DFT results

formula & space group & case & experiment & method & remark & atomic volume [Å^3/atom] \\
\hline
InAl3As4 & I-42m & - & - & DFT-PBEsol & - & 24.1 \\
Ba2LaTaO6 & R-3 & - & - & hybrid DFT (HSE06) & - & 16.1 \\
TiRu2NiAl2 & Cmmm & - & - & r2SCAN+rVV10 & - & 13.1 \\
lithium niobite (LiNbO2) & - & -1% biaxial strain in the (10-10) plane & unstrained LiNbO2 (P63/mmc): volume = 9.66 Å³/atom (diffraction) & DFT-PBEsol & - & 9.3 \\
TiV3NiZn & I4/mmm & - & - & BEEF-vdW & - & 13.7 \\
TaO & R-3m & - & TaO (Fm-3m): volume = 10.81 Å³/atom (diffraction) & r2SCAN+SOC & - & 11.0 \\
Ga3BP4 & R3m & -1% uniaxial strain along [0001] & - & rVV10 & - & 18.7 \\
Au2MnGeSe4 & I-42m & - & - & DFT-PBEsol & - & 24.3 \\
Sc3Ga & Pm-3m & - & - & DFT (LDA) & - & 19.3 \\
TaV5 & P-3m1 & - & - & AM05 & - & 13.8 \\
MgHg2Se3 & Cmc21 & - & - & PET-OMAD-S (machine-learned potential) & - & 27.8 \\
Ni2CuAl3 & Cmmm & - & - & DFT (r2SCAN) & - & 12.1 \\
Ba2CrNbO6 & Fm-3m & - & - & MS1 & not the ground state & 13.2 \\
NiRhAl2 & P3m1 & - & - & optB88-vdW & - & 13.9 \\
Mg3HgS3Te & Pmm2 & - & - & hybrid DFT (HSE06) & - & 25.7 \\
TaPd2Ni & P4/mmm & -1.2% biaxial strain in the (001) plane & - & r2SCAN+rVV10 & - & 14.0 \\